Simulation summary

zinc arsenide (Zn3As2) (space group P4_2/nmc, no. 137), at the lattice parameters of Zn3P2 by PET-OMat-S (machine-learned potential) (remark: without LO-TO splitting) => highest-frequency Γ mode without LO–TO splitting 262 cm-1; vs experiment: Zn3As2 (P42/nmc): highest zone-centre phonon = 252.1 cm⁻¹ (film, Raman)
ordered InSe0.5S0.5, free-standing 2D crystal by r²SCAN (remark: doubtful) => conduction band minimum below the vacuum level 4.42 eV
ordered InAl0.5Ga0.5O3 (space group R3, no. 146), +1.5% [1-100]/[0001] shear strain by GLLB-SC (remark: doubtful) => hole eff. mass (directional harmonic avg.) 1.799 mₑ
NaCl-type CdTe, (001) biaxial strain, ε = +0.5% by GGA-PBEsol => mean magnitude of the group velocity on the Fermi surface 5.549 10⁵ m/s, elastic strain energy 0.356 meV per atom, average in-plane stress (tensile positive) 0.549 GPa
HfO2 (space group P3121) by SevenNet-l3i5+D3(BJ) (machine-learned potential) (remark: doubtful) => V/N 24.8 Å3/atom; vs experiment: HfO2 (P21/c): volume = 11.53 Å³/atom (diffraction)
Na4CaCS (space group P-6m2, no. 187), +3% [11-20]/[0001] shear strain by CHGNet 0.3.0 (machine-learned potential) (remark: doubtful: it relaxed to a cell whose proportions differ from the given one's by over 8%) => elastic strain energy 0.876 meV per atom, σ_shear 0.377 GPa
HfNiGe2Si2 (space group F222, no. 22), at the lattice parameters of TiNiGe2Si2 by GGA-PBE => nearest-neighbor distance averaged over all atoms 2.612 angstrom, mean bond length between the Hf site and its 10 nearest neighbours 2.702 angstrom
potassium lithium manganese oxide (KLiMn3O6) (space group C2, no. 5), pressurized to 12 GPa by r²SCAN => net spin moment 0.27 μB/atom
Ge2SiN4 (space group Cc, no. 9), pressurized to 4 GPa by HSE06@PBE => calculated Eg 4.32 eV
TiSiC2 (space group P6_3mc, no. 186) by GGA-PBE => volumetric mass density 3.507 g/cc, nearest-neighbor distance averaged over all atoms 1.940 angstrom, lattice parameter a 3.193 angstrom, unit-cell edge length c 10.72 angstrom, mean bond length between the Ti site and its 4 nearest neighbours 2.026 angstrom
Ba-Zr-Au-Al compound BaZrAu4Al4 (space group P4mm, no. 99), pressurized to 6 GPa by MACE-MPA-0 (machine-learned potential) => V/N 19.5 Å3/atom
FeS, sheet by GGA-PBE => nearest-neighbor distance averaged over all atoms 2.180 angstrom, distance between the outermost atomic planes 2.457 angstrom, lattice parameter a 3.601 angstrom, mean bond length between the S site and its 4 nearest neighbours 2.180 angstrom
ordered ZnGa0.25Al1.75 (space group R3m, no. 160) by GGA-PBEsol => density of states N(E) averaged over approximately EF ± 0.4 eV 0.293 states/eV per atom
KMnPO4 (space group P-1, no. 2) by PBE+U => net spin moment 0.00 μB/atom
Bi3Te2Se (space group P3m1), +1% biaxial strain in the (0001) plane, other dimensions held by GFN1-xTB (tight binding) => elastic strain energy 2.347 meV per atom, average in-plane stress (tensile positive) 1.208 GPa
D022 NbAl3 (space group I4/mmm, no. 139) by GGA-PBEsol => V/N 15.7 Å3/atom